Compound  Space group  lab value  Functional  Shear modulus [GPa]  Young's modulus [GPa]
In4Hg2Rb  Cmmm, No. 65  -  r2SCAN+rVV10  10  28
AlTaGe  Fdd2, No. 43  -  r2SCAN  101  251
ordered Cd0.75Zn0.25Se  I-42m, No. 121  -  r2SCAN+rVV10  17  47
NiY4S3  P2/c, No. 13  -  r2SCAN  47  118
cubic ZrBaO3  -  shear modulus 103 GPa, Young's modulus 243 GPa  r2SCAN+rVV10  103  256
KZn2BO3Br2  R32, No. 155  -  r2SCAN  14  36
bridgmanite (MgSiO3)  Pnma, No. 62  shear modulus 175 GPa (orthorhombic perovskite (Pbnm), 300 K, Brillouin light scattering); MgSiO3 (phase not stated): Young's modulus 90 GPa (ceramic)  r2SCAN  177  432
TcMoB  Cmcm, No. 63  -  r2SCAN  157  405
Rh5ZrY4  P4/mmm, No. 123  -  r2SCAN  36  98
CaHg3  P63/mmc  -  r2SCAN+rVV10  13  37
GaNaO2  Pna21, No. 33  -  r2SCAN  35  91
MoSr3N4  C2/c, No. 15  -  r2SCAN  30  79